Ag (Fm-3m), neutral Ag vacancy, 27-atom cell, from the pure elements; GGA-PBE; formation energy: 0.87 eV; vs experiment: Ag (fcc, Fm-3m): vacancy formation energy = 1.1 eV
ordered Zr<sub>0.5</sub>Ti<sub>0.5</sub>O<sub>2</sub> (C2/m), (100) surface, 18.2 Å thick layer; GGA-PBE (remark: doubtful: it includes the strain energy of another functional's geometry); surface energy: 0.83 J m⁻²
BaZnF4 (Cmc21), (010) surface, 7.3 Å film; GGA-PBEsol; ionization energy: 7.34 eV
GeBi<sub>3</sub>SbTe<sub>7</sub> (P3m1), neutral tellurium monovacancy (V<sub>Te</sub>) (site 3 of 7), 36-atom simulation cell; rev-vdW-DF2; calculated widest gap in the density of states around E<sub>F</sub>: 0.371 eV; calculated ε(lowest unoccupied) − ε(highest occupied): 0.371 eV
NbTe₄W (P6̄m2), neutral antisite W on the Nb sublattice, pure-element reservoirs, 24-atom supercell; rev-vdW-DF2; formation energy: 1.05 eV
Rb<sub>5</sub>H<sub>4</sub>Cl (I4/mmm), (001) surface, 6.2 Å thick layer; PBE+D3(BJ) (remark: doubtful: it includes the strain energy of another functional's geometry); surface energy: 0.16 J m⁻²
Ti<sub>3</sub>CoPd<sub>2</sub>Ge<sub>3</sub> (Amm2); GGA-PBE; density of states N(E) averaged over approximately E<sub>F</sub> ± 0.2 eV: 0.774 states/eV per atom; G<sub>Hill</sub>: 64.70 GPa; Young's modulus (Voigt–Reuss–Hill average): 170.3 GPa
TaW (Cmme), (010) surface, 11.5 Å thick layer; r²SCAN; mean nearest-neighbour (NN) spacing: 2.740 Å; geometric slab thickness excluding atomic radii: 9.248 Å; minimum interatomic distance: 2.683 Å
Sb<sub>2</sub>STe<sub>2</sub>, neutral antimony monovacancy (V<sub>Sb</sub>) (6-fold site) in a sheet, 35-atom simulation cell; GGA-PBEsol (remark: doubtful); vacuum work function: 5.70 eV
A-type Y<sub>2</sub>O<sub>3</sub>, (0001) surface, 5.9 Å thick layer; DFT-LDA; surface energy: 1.13 J m⁻²; vs experiment: Y2O3 (cubic, Ia-3): mean surface energy = 1.66 J/m² (surface enthalpy)
scheelite-type LuVO<sub>4</sub> (I4<sub>1</sub>/a); MACE-MPA-0+D3(BJ) (machine-learned potential); mean atomic volume: 11.5 Å³/atom; vs experiment: LuVO4 (I41/amd): volume = 12.80 Å³/atom (298 K, diffraction)
Sn<sub>2</sub>Pb<sub>2</sub>SiGe<sub>5</sub> (C2); GGA-PBEsol; density of states N(E) averaged over approximately E<sub>F</sub> ± 0.4 eV: 0.101 states/eV per atom; mixing energy relative to Sn<sub>2</sub>Si<sub>3</sub>Ge<sub>5</sub> and Sn<sub>2</sub>Pb<sub>3</sub>Ge<sub>5</sub> in the C2 structure: 8.276 meV/atom
TiSi<sub>2</sub>O<sub>6</sub> (C2); GW (G₀W₀@PBE); calculated band gap: 7.22 eV
Sn3SSe3Te2, As substituting for Se (site 3 of 3) in a sheet, 11.1% As; PBEsol+D3(BJ) (remark: doubtful: the k-mesh, or the interpolation on it, may be too coarse); vacuum work function: 5.51 eV
SnSi9Ge2 (Fmm2); GFN1-xTB (tight binding); mean atomic volume: 24.2 Å³/atom
SnGe<sub>7</sub>Si<sub>4</sub> (P3m1); r²SCAN; unit-cell parameter a: 3.987 Å; unit-cell edge length c: 19.82 Å
TaW<sub>2</sub>Mo<sub>2</sub>N<sub>5</sub> (P-6m2), neutral molybdenum monovacancy (V<sub>Mo</sub>), 40-atom simulation cell, with respect to the elemental phases; PET-MAD-S 1.6 (machine-learned potential); formation energy: -1.13 eV
TaW3Si8 (Pmmm), neutral Si vacancy (next to 5 Si, 1 Ta and 4 W), 24-atom cell; GGA-PBE; mean outward displacement of first-shell atoms from the defect site: -0.001 Å; largest displacement magnitude among host-lattice atoms: 0.141 Å
ordered Ga<sub>0.5</sub>Al<sub>0.5</sub>N (Cm); GGA-PBEsol; unit-cell parameter a: 16.34 Å; cell length b: 3.147 Å; unit-cell edge length c: 5.093 Å
AlCl3, neutral Al vacancy in a sheet, 32-atom cell; DFT-LDA; EA: 7.01 eV
Ge<sub>2</sub>C<sub>3</sub>Si<sub>3</sub> (P3m1); SevenNet-0 (machine-learned potential); ΔH<sub>f</sub>: 0.24 eV atom⁻¹
NiAg<sub>3</sub>, (111)-cut slab, around 9 angstroms thick, outermost silver swapped out for platinum; GGA-PBEsol; density of states N(E) averaged over approximately E<sub>F</sub> ± 0.2 eV: 1.207 states/eV per atom; near-E<sub>F</sub> spin polarization: -60.58 %; maximum local spin moment: 0.603 μ_B
Mg<sub>3</sub>CdHg<sub>5</sub>Zn<sub>3</sub>S<sub>12</sub> (P31m); DFT-LDA (remark: doubtful: it includes the strain energy of another functional's geometry); mixing energy relative to MgCd<sub>2</sub>ZnS<sub>4</sub> and MgHg<sub>2</sub>ZnS<sub>4</sub> in the P3m1 structure: -0.192 meV/atom
ordered SnS<sub>1.5</sub>Te<sub>0.5</sub> (Ima2), chlorine on the sulfur site (Cl<sub>S</sub>) (site 1 of 2), 1 of 12 replaced; r²SCAN; unit-cell parameter a: 7.925 Å; cell length b: 10.70 Å; unit-cell edge length c: 7.499 Å; avg. dopant–NN distance (3 neighbors): 2.855 Å; ΔV<sub>atom</sub>/V<sub>atom</sub>: 1.011 %
CoPdNi, (11-20)-cut slab, around 8 angstroms thick, outermost palladium swapped out for indium; GGA-PBEsol; net magnetization: 0.84 μB per atom
KBiS<sub>2</sub>, (11-20)-cut slab, around 10 angstroms thick, outermost potassium swapped out for rubidium; WC; ionization energy: 3.99 eV
SnGeSeTe (R3m), neutral tin-on-germanium antisite (Sn<sub>Ge</sub>), 28-atom simulation cell, with respect to the elemental phases; DFT-LDA (remark: doubtful: it includes the strain energy of another functional's geometry); formation energy: -0.35 eV
ordered PtGe<sub>0.5</sub>Si<sub>0.5</sub> (Pmc2<sub>1</sub>); PET-OMAD-S (machine-learned potential); mean atomic volume: 15.5 Å³/atom
BiSb<sub>5</sub>Se<sub>3</sub>Te<sub>6</sub> (Cm), two-dimensional crystal, thickness of 2 layers; rVV10; cleaving energy: 0.41 J m⁻²
NbO (Pm-3m), antimony on the niobium site (Sb<sub>Nb</sub>), 1 of 12 replaced; GGA-PBE; density of states N(E) averaged over approximately E<sub>F</sub> ± 0.4 eV: 0.386 states/eV per atom
ordered Ge<sub>0.25</sub>Si<sub>0.75</sub> (R-3m); PBEsol+D3(BJ); density of states N(E) averaged over approximately E<sub>F</sub> ± 0.4 eV: 0.460 states/eV per atom
MgCaZnO<sub>3</sub> (P3m1), neutral oxygen monovacancy (V<sub>O</sub>) (next to 3 Mg and 1 Zn), 24-atom simulation cell, with respect to the elemental phases; GGA-PBEsol; formation energy: 5.26 eV